Calculated properties

BaCaPt in Pnma by r2SCAN meta-GGA => average volume per atom 30.7 Å³/atom
Sc2Se2BrCl in Pmm2 by r2SCAN meta-GGA => CBM effective mass 1.37 m₀
trigonal Mg2ThGe2 in P-3m1, no. 164 by r²SCAN+rVV10, averaged at 300 K => average hole effective mass 0.45 m₀
tetragonal WSi2 in I4/mmm by DFT (PBEsol) => phonon-limited electrical resistivity at 300 K in the lowest-resistivity direction 8.39 μΩ cm, ratio of the largest to the smallest principal resistivity 1.48, resistivity due to phonon scattering at 77 K, calculated with Ziman's formula 1.07 μΩ cm, phonon-limited TCR at 300 K 0.41 % per K, Drude relaxation time at 300 K 58.8 fs, Drude plasma frequency ωp from PBEsol 2.79 eV; vs lab value: plasma energy = 1.8 eV (along c, optical)
rhombohedral Ca3GeTe4 in R3m, no. 160 by DD-r²SCANH with spin-orbit coupling => computed Eg 1.66 eV
wurtzite zinc telluride, start: r²SCAN by GW (G0W0 from r²SCAN) => computed Eg 2.63 eV; vs lab value: ZnTe (P63mc): band gap = 2.3 eV (nanostructure, micro-photoluminescence of single nanowires at room temperature)
HoCrO4 in I41/a by r2SCAN meta-GGA => average volume per atom 11.5 Å³/atom; vs lab value: volume = 11.74 Å³/atom (diffraction)
marcasite-type RuP2 in Pnnm, temperature: 300 by Boltzmann equation in PET-MAD, on a structure that the potential relaxed and DFT didn't => MLIP-BTE ⟨κ_lat⟩ at 300 K 22.79 W m⁻¹ K⁻¹, κL along the highest-κL direction (BTE, MLIP, 300 K) 24.41 W m⁻¹ K⁻¹, Boltzmann-transport lattice thermal conductivity κl along the poorest-conducting direction at 300 K from a machine-learned force field 20.99 W m⁻¹ K⁻¹, MLIP-based Boltzmann-transport lattice thermal conductivity anisotropy (highest/lowest direction) at 300 K 1.16, average lattice thermal conductivity without isotope scattering at 300 K from the Boltzmann transport equation with a machine-learned interatomic potential 24.15 W m⁻¹ K⁻¹, mode-averaged relative phonon linewidth ⟨Γ/ω⟩ (MLFF + BTE, 300 K) 0.6 %